Simulation summary

1. WMoTa2S8 (P3m1): PBE+D3(BJ) V/N 18 Å^3/atom
2. HgSO4 (Pmn2_1, orthorhombic): DFT (PBE) formation energy per atom -1.0 eV per atom; vs experiment: formation enthalpy -1.2164 eV/atom (298 K)
3. CuScO2 (P6_3/mmc, hexagonal), on the lattice of CuGaO2: MACE-MPA-0 (machine-learned potential) K0 218 GPa
4. rock-salt LiBr: GW (G0W0 from PBEsol) theoretical direct gap Eg,dir 7.240 eV; vs experiment: band gap 7.95 eV (NaCl structure)
5. LaIrSi3 (I4mm, tetragonal), -2% biaxial strain in the (001) plane: DFT-LDA V/N 17 Å^3/atom; vs experiment: unstrained LaIrSi3 (I4mm): volume 18.04 Å³/atom (diffraction)
6. Rb2LiV3F12 (R-3m, rhombohedral): PBE+U unit cell dimension a 7.503 angstrom, c 17.84 angstrom
7. NbPCl (R3m, rhombohedral): PBE+D3(BJ) V/N 20 Å^3/atom
8. H2MnO2, atomically thin sheet: r2SCAN meta-GGA largest local magnetic moment (spin contribution) 4.569 μB
9. Pb5SeTe4 (R-3m), -1.5% uniaxial strain along [11-20]: DFT-LDA (remark: doubtful: the gap is so narrow that the bands may be inverted) effective mass of electrons 0.11 m_e
10. Al7As3PSb3 (P1, triclinic): PET-OMat-S+D3(BJ) (machine-learned potential) (remark: without LO-TO splitting) ω_max(Γ) 408 1/cm
11. ZnS (P3m1, trigonal), -1.2% biaxial strain in the (0001) plane: r2SCAN meta-GGA theoretical direct gap Eg,dir 2.761 eV; vs experiment: unstrained ZnS (zincblende, F-43m): band gap 3.66 eV (300 K, direct)
12. W2S3Se (Cm): MACE-MPA-0+D3(BJ) (machine-learned potential) V/N 18 Å^3/atom